r²SCAN gives Ag2HgGeTeS3 [Cm] a heat of formation of -0.2 eV per atom.
r²SCAN predicts that Rh2Cu [P-3m1] has a heat of formation of 0.0 eV per atom.
r2SCAN+U+rVV10 predicts that W3O8 [Pbam] has a heat of formation of -2.1 eV per atom. Experimentally, W3O8 (phase not stated) has a formation enthalpy of -2270 kJ/mol.
r²SCAN predicts that GdTa3O9 (gadolinium tantalum oxide) [P2_1/m] has a heat of formation of -3.3 eV per atom.
r²SCAN gives elpasolite Cs2NaYF6 [Fm-3m] a heat of formation of -3.6 eV per atom.
LDA gives AlTiN2 (aluminum titanium nitride) [R-3m] a heat of formation of -1.7 eV per atom.
HSE06 predicts that CsTe2O6 [R-3m] has a heat of formation of -1.1 eV per atom.
r2SCAN+rVV10 gives Sc5Sb3 (scandium antimonide) [Pnma] a heat of formation of -1.0 eV per atom. Measurements on it find a formation enthalpy of -763.2 kJ/mol (powder, 298 K, high-temperature direct synthesis calorimetry).